[r2SCAN+rVV10] Zr2SbSe2 (R-3m): 400–700 nm absorption cross section per volume of a sphere in water in the small-particle limit = 14 μm²/μm³, 700–1350 nm absorption cross section per volume of a sphere in water in the small-particle limit = 7.9 μm²/μm³
[DFT (r2SCAN)] Mn3P (Cmcm): calculated band-gap energy = 0.00 eV; vs observed: Mn3P (I-4): band gap 0 eV (a metal, no gap)